First-principles data

Formula; Symmetry; System; Functional; Remark; Result; observed
orthorhombic ordered In₀.₂Al₀.₈Sb; Imm2, no. 44; -; DFT (LDA); -; volume 29.3 Å³ per atom; -
monoclinic zinc metavanadate; C2, no. 5; +1.5% equibiaxial strain in (100); DFT-HSE06; -; calculated band gap 4.08 eV; unstrained ZnV2O6 (C2/m): band gap = 2.09 eV (powder, diffuse reflectance)
monoclinic C₂H₃HgClN; P2₁/m, no. 11; -; rVV10; -; formation energy -0.01 eV per atom; -
monoclinic Zn₂HgCdSe₄; Cm, no. 8; uniaxial strain ∥ [100]: +2%; DFT-PBEsol; -; volume 25.4 Å³ per atom; -
monoclinic Au₂AgNa₃F₆; C2/m, no. 12; -; PET-MAD-S 1.6 (machine-learned potential); -; elastic Debye temperature 156.7 K; -
orthorhombic NbSc₃N₄; Cmmm, no. 65; -; DFT-r2SCAN; -; density of states within about 0.2 eV of the Fermi level 0.235 states/eV per atom; -
antiferroelectric potassium cyanide; -; shear strain of +6.75% between the [001] and [100] directions; DFT-PBEsol; -; "lowest optical phonon at the zone centre (negative if imaginary) 52.21 cm⁻¹; mean electronic relative permittivity 2.115; long-wavelength refractive index (mean over directions) 1.454"; unstrained KCN (Fm-3m): refractive index = 1.41 (single crystal, at 589 nm, 298 K)
hexagonal LiCsTe; P6̄m2, no. 187; -; DFT-PBEsol; -; electron effective mass 0.28 electron masses; -
orthorhombic Zn₃CdSeTe₃; Pmm2, no. 25; -; DFT-PBEsol; doubtful; static dielectric constant 11.6; -
cubic In₆Hf; Fm3̄m, no. 225; -; DFT-PBEsol; without LO-TO splitting; highest zone-center phonon 164 cm⁻¹; -
SnZn4Se5; Imm2; +1% biaxial strain in the (001) plane; DFT-r2SCAN; -; calculated band gap 1.11 eV; -
Y2ScPt6Pd3; C2/m; -; PET-OMat-S (machine-learned potential); -; volume 17.0 Å³ per atom; -
rhombohedral Cd₄SSe₂Te; R3m, no. 160; -1% equibiaxial strain in (101̄0); Stillinger-Weber (force field); -; "energy relative to the unstrained cell 1.821 meV/atom; mean in-plane stress, positive in tension -1.031 GPa"; -
rhombohedral Al₃PdTi₂; R3̄m, no. 166; in the unit cell of Zr₂PdAl₃; WC; -; "density of states within about 0.2 eV of the Fermi level 0.815 states/eV per atom; spin polarisation near the Fermi level -7.75 %; largest spin moment on one atom 0.577 μB"; -
trigonal SnSr₂Se₃; P3̄m1, no. 164; -; DFT-PBEsol; without LO-TO splitting; highest zone-center phonon 179 cm⁻¹; -
trigonal Al₂Zn₂Se₅; P3̄m1, no. 164; -; SCAN; doubtful: it includes the strain energy of another functional's geometry; formation energy -0.76 eV per atom; -